First-principles data

Task: estimate the HSE06 result for Cs4Bi2CdCl12 (R-3m).
Answer: calculated minimum direct energy gap 3.86 eV
Experiment gives it an optical gap of 3.2 eV (powder, diffuse reflectance).

Q: What does r2SCAN give for Ti4VOs2Cu (P4/mmm)?
A: The density is 9.67 g cm⁻³, the energy of cohesion is 5.90 eV per atom and the DOS at EF is 0.63 per eV per atom.

Task: estimate the r2SCAN result for UFeGa5 (P4/mmm).
Answer: volume 18 Å³ per atom

Q: What does r2SCAN give for SrNi2F6 (R32)?
A: The maximum local magnetic moment is 1.68 Bohr magnetons, the saturation magnetisation μ_0M_s is 0.00 T and the E(lowest non-FM order) − E(FM) is -102.9 meV per magnetic atom.

Q: What does r2SCAN give for Ca2Zr3O8 (R-3m)?
A: The volume is 14 Å³ per atom.

Task: estimate the r²SCAN+U+rVV10 result for Mn2FeCl6 (P2/m).
Answer: maximum local magnetic moment 4.47 Bohr magnetons, saturation magnetisation μ_0M_s 0.60 T and E(lowest non-FM order) − E(FM) -17 meV per magnetic atom

Task: estimate the PBE result for TbCr2B6 (Immm) (remark: 4f levels left out).
Answer: calculated energy band gap 0.0 eV

Q: What does r2SCAN give for RbNaMoO4 (P21)?
A: The ΔHf is -2.2 eV per atom.

Task: estimate the DD-r²SCANH with spin-orbit coupling result for KTaF6 (P42/mcm).
Answer: calculated energy band gap 12.6 eV

Task: estimate the r²SCAN+rVV10 result for Bi2Sn5I10 (P-3m1).
Answer: volume 40 Å³ per atom

Q: What does r²SCAN+rVV10 give for AgPtTe4 (P-3m1)?
A: The density is 8.96 g cm⁻³, the E_compound − E_competing phases is 62 meV/atom, the energy of cohesion is 3.39 eV per atom and the DOS at EF is 0.57 per eV per atom.

Task: estimate the r²SCAN+rVV10 result for RbMn4AsSe3 (I4mm).
Answer: volume 24 Å³ per atom

Q: What does r2SCAN give for LiNbN2 (P3m1)?
A: The magnetization M is 0.0 μB/atom.

Q: What does PBE give for Cs4Rb2Se3 (P42/mnm)?
A: The volume is 59 Å³ per atom.

Q: What does r2SCAN give for C15 YIr2?
A: The bulk modulus is 214 GPa.

Task: estimate the r2SCAN result for Ca2Pd2In (C2/c).
Answer: average binding energy Eb of H in the voids of the host lattice 0.24 eV per atom, volume expansion upon H insertion 5.0 %, number of H atoms inserted per formula unit 2, ΔE vs. competing phases (H-filled host) 76 meV/atom and average binding energy Eb of the hydrogen filling the structure 0.24 eV